crystal & space group & case & theory & remark & result & experiment \\
\hline
Bi5SbO8S & P1 & - & DFT-PBEsol & - & formation energy -1.14 eV/atom & - \\
CuAs$_{3}$O$_{8}$ & C2/m, #12 & - & DFT-PBEsol & - & min. optical phonon freq. at Γ (imag. as negative) 17.17 cm^-1 & - \\
Be3ZnS2Se2 & R3m & -4.5% biaxial strain in the (0001) plane & DFT-PBEsol & - & energy difference ΔE with respect to the unstrained lattice 40.98 meV/atom; mean in-plane stress σ$_{∥}$ (positive = tensile) -9.339 GPa & - \\
AgCuAl$_{2}$Se$_{4}$ & I-4, #82 & - & PET-MAD-S 1.6+D3(BJ) (machine-learned potential) & - & min. optical phonon freq. at Γ (imag. as negative) 40.83 cm^-1 & - \\
Sc2Te3 & R-3c & - & PET-MAD-S 1.6 (machine-learned potential) & - & modulus of rigidity (Hill average) 25.27 GPa; VRH Young's modulus 64.94 GPa; C$_{11}$ 78.89 GPa; C$_{12}$ 30.32 GPa; C$_{13}$ 38.23 GPa; C$_{33}$ 83.18 GPa & - \\
Ba$_{3}$SrTa$_{2}$O$_{9}$ & P-3m1, #164 & (10-10) biaxial strain, ε = +1.2% & hybrid DFT (HSE06) & - & theoretical smallest valence-to-conduction band gap at the same k-point 5.079 eV; energy difference ΔE with respect to the unstrained lattice 2.416 meV/atom; mean in-plane stress σ$_{∥}$ (positive = tensile) 2.023 GPa & - \\
alpha-krypton difluoride & - & at a pressure of 4 GPa & rVV10 & without LO-TO splitting & top zone-centre optical mode 474 cm^-1 & - \\
Ba3SiO5 & P-43m & - & rigid-ion Morse (force field) & - & modulus of rigidity (Hill average) 29.86 GPa; VRH Young's modulus 76.84 GPa; C$_{11}$ 88.81 GPa; C$_{12}$ 45.56 GPa; C$_{44}$ 37.08 GPa; Poisson's ratio (Hill) 0.286 & - \\
KLiIn2Se4 & I-4 & - & PET-OMat-S (machine-learned potential) & doubtful: it relaxed to a cell whose proportions differ from the given one's by over 8% & modulus of rigidity (Hill average) 6.67 GPa; VRH Young's modulus 18.23 GPa; C$_{11}$ 40.05 GPa; C$_{12}$ 20.33 GPa; C$_{13}$ 20.89 GPa; C$_{33}$ 20.40 GPa & - \\
BaIn$_{2}$TeSe$_{3}$ & C2, #5 & - & hybrid DFT (HSE06) & - & cell volume per atom 33.6 A^3/atom & - \\
LuAuSi & P6$_{3}$/mmc, #194 & lattice fixed to that of LaAuSi & DFT-PBEsol & - & c-axis resistivity–mean free path product 18.25 10⁻¹⁶ Ω m² & - \\
GaAlPSb & Pmc2$_{1}$, #26 & - & DFT (LDA) & - & formation energy -0.29 eV/atom & - \\
AlLa$_{2}$Y & P4/mmm, #123 & - & DFT-PBEsol & - & mean density of states in a window of roughly ±0.2 eV centred on E$_{F}$ 1.341 states/eV per atom; average v$_{F}$ 2.915 10⁵ m/s; C$_{11}$ 87.87 GPa; C$_{12}$ 0.96 GPa; C$_{13}$ 36.86 GPa; C$_{33}$ 50.56 GPa & - \\
BaCu$_{4}$P$_{2}$ & Cmmm, #65 & - & MACE-MPA-0 (machine-learned potential) & without LO-TO splitting & top zone-centre optical mode 313 cm^-1 & - \\
Be$_{4}$Zn$_{3}$CdSe$_{8}$ & P1, #1 & - & DFT (r2SCAN) & - & formation energy -0.86 eV/atom & - \\
NaSrAlH$_{6}$ & F-43m, #216 & - & hybrid DFT (HSE06) & - & theoretical smallest valence-to-conduction band gap at the same k-point 3.624 eV & - \\
zinc-blende mercuric selenide & F-43m, #216 & (110) biaxial strain, ε = +2% & hybrid DFT (HSE06) & - & cell volume per atom 30.2 A^3/atom & unstrained HgSe (F-43m): volume 28.07 Å³/atom (diffraction) \\
Rb$_{2}$NaRhI$_{4}$Br$_{2}$ & C2/m, #12 & - & DFT-PBEsol & - & cell volume per atom 37.3 A^3/atom & - \\
BaSn$_{2}$O$_{3}$ & C2/c, #15 & [001], [010] shear strain component = +1.5% & vdW-DF2 & - & energy difference ΔE with respect to the unstrained lattice 0.257 meV/atom; σ$_{shear}$ 0.221 GPa & - \\
Au$_{2}$SnSb & R-3m, #166 & - & HSE12s & without LO-TO splitting & top zone-centre optical mode 115 cm^-1 & - \\
Ba$_{2}$SnPb$_{3}$O$_{6}$ & P1, #1 & - & BEEF-vdW & - & theoretical band gap 1.84 eV & - \\
FrFeF$_{6}$ & R-3m, #166 & - & hybrid DFT (HSE06) & without LO-TO splitting & top zone-centre optical mode 686 cm^-1 & - \\
ScCoFeGe$_{2}$ & I-4m2, #119 & -2.25% biaxial strain parallel to (001), zero out-of-plane strain & MACE-MPA-0 (machine-learned potential) & - & energy difference ΔE with respect to the unstrained lattice 12.55 meV/atom; mean in-plane stress σ$_{∥}$ (positive = tensile) -6.501 GPa & - \\
PbGe$_{13}$ & I-4m2, #119 & - & PET-OMat-S (machine-learned potential) & - & C$_{44}$ 43.08 GPa; Poisson's ratio (Hill) 0.230; v$_{L}$ (polycrystal) 4.249 km s⁻¹; polycrystalline shear wave velocity 2.517 km s⁻¹; Debye temperature from elastic constants 282.9 K & - \\
In2Bi2Se5 & P-3m1 & - & HSE06+D3(BJ) & - & cell volume per atom 25.7 A^3/atom & - \\
Ag2PbSnCl6 & R3 & - & DFT-PBEsol & doubtful & reciprocal of the direction-averaged inverse hole effective mass 1.400 m_e & - \\
Hf2MnVPt4 & Cmmm, orthorhombic & using the Mo2MnVPt4 cell parameters & DFT-PBEsol & - & min. optical phonon freq. at Γ (imag. as negative) 81.31 cm^-1 & - \\
MoNb$_{6}$Pd & I4/mmm, #139 & - & hybrid DFT (HSE06) & - & cell volume per atom 17.1 A^3/atom & - \\
CaRh$_{2}$GaGe & I4mm, #107 & - & DFT (r2SCAN) & - & 300 K lattice-scattering resistivity in the basal plane 21.15 micro-ohm cm; e-ph resistivity at 300 K (I ∥ c) 12.01 micro-ohm cm; EPC constant λ 0.289; electron mean free path at 300 K 9.265 nm & - \\
wurtzite beryllia & P6$_{3}$mc, #186 & (10-10) biaxial strain, ε = +2% & hybrid DFT (HSE06) & - & theoretical band gap 9.16 eV & unstrained BeO (P63mc): band gap 10.5 eV (300 K, average over anisotropy) \\
ZnBiO2I & I4mm & - & hybrid DFT (HSE06) & - & cell volume per atom 20.2 A^3/atom & - \\
TiIrCoAl & F-43m, #216 & at a pressure of 12 GPa & hybrid DFT (HSE06) & - & theoretical band gap 0.00 eV & - \\